Simulation summary

Crystal & Symmetry & Functional & Result & expt. \\
\hline
CaMnO$_{3}$ & Fddd, no. 70 & r2SCAN+U & maximum atomic magnetic moment μ$_{max}$ 2.65 μ_B; μ_0M_s 0.00 T; energetic preference for ferromagnetism over the lowest-lying alternative ordering -14.5 meV per magnetic atom & CaMnO3 (orthorhombic perovskite, Pnma): ordered moment 2.75 μB (for Mn) \\
CoPd & Pnma, no. 62 & DFT-PBE & maximum atomic magnetic moment μ$_{max}$ 2.01 μ_B; μ_0M_s 0.99 T; absolute value of the spin polarization at E$_{F}$ 74 %; energetic preference for ferromagnetism over the lowest-lying alternative ordering 158 meV per magnetic atom & CoPd (alloy, Fm-3m): saturation moment per atom 1.165 μB (magnetic induction); CoPd (phase not stated): ordered moment 2 μB (for Co, neutron diffraction) \\
CoF & Fm-3m & r2SCAN+U & maximum atomic magnetic moment μ$_{max}$ 1.94 μ_B; μ_0M_s 0.00 T; absolute value of the spin polarization at E$_{F}$ 0.0 %; energetic preference for ferromagnetism over the lowest-lying alternative ordering -5 meV per magnetic atom & - \\
NaFe$_{2}$F$_{6}$ & P2, no. 3 & r2SCAN+U & maximum atomic magnetic moment μ$_{max}$ 4.05 μ_B; μ_0M_s 0.00 T; energetic preference for ferromagnetism over the lowest-lying alternative ordering -23.8 meV per magnetic atom & - \\